Co₂P₂Sr(1 0 1) [I4/mmm, no. 139], 10.6 Å thin film | DFT-r2SCAN | net magnetic moment 0.03 μB per atom
N₃Nb₂Ti(0 1 0) [Cmcm, no. 63], 15.3 Å thin film | DFT-PBEsol | work function 3.70 eV
C₃Si₄Sn [P3m1, no. 156] | GFN1-xTB (tight binding) | density of states within about 0.4 eV of the Fermi level 0.321 states/eV per atom
γ-GaSe [R3m], sheet, 1 layer | r2SCAN+D3(BJ) | mean electron effective mass 0.17 electron masses
GeSb2Se4, sheet | DFT-PBEsol (remark: doubtful) | electron affinity 5.53 eV
rutile VO2 [P42/mnm], (001) surface, 4.3 Å film | PBE+U (remark: doubtful: it includes the strain energy of another functional's geometry) | surface energy 1.47 J/m²
AlTi(112̄0) [P6̄m2, no. 187], 8.5 Å thin film | DFT-PBE | density of states within about 0.2 eV of the Fermi level 0.901 states/eV per atom
S₄SnTi [P2/m, no. 10], 2D sheet, layer count 2 | PBE+D3(BJ) (remark: doubtful) | density of states within about 0.2 eV of the Fermi level 0.122 states/eV per atom
rutile O₂Ti, neutral V_Ti, cell size N_atoms = 48 | RPBE | net spin moment of the cell 2.028 μB | largest spin moment on one atom 0.790 μB
CrNbS₄, 2D sheet | HSEsol | largest spin moment on one atom 2.873 μB
CaGa₄O₇ [C2/c, no. 15] | DFT-PBE | volume 14.0 Å³ per atom [measured: volume = 13.36 Å³/atom (diffraction)]
PdSeS [P212121], neutral S vacancy, 24-atom cell, from the pure elements | DFT-PBE (remark: doubtful: it includes the strain energy of another functional's geometry) | formation energy 1.23 eV
Fe₂NiPt(1 1 0) [Pmmm, no. 47], 4.2 Å thin film | DFT-PBEsol | spin polarisation near the Fermi level -65.41 % | largest spin moment on one atom 2.882 μB
ZrTiSi2 [Pmn21], (100) surface, 5.6 Å film | DFT-PBE | surface energy 1.82 J/m²
spinel MnO₄Rh₂, neutral V_Rh, vs. pure elements, 28 atoms/cell | DFT-PBE (remark: doubtful: it includes the strain energy of another functional's geometry) | formation energy 0.08 eV
Bi2Sb4Te9 [Cm], sheet, 2 layers | DFT (LDA) | calculated band gap 0.49 eV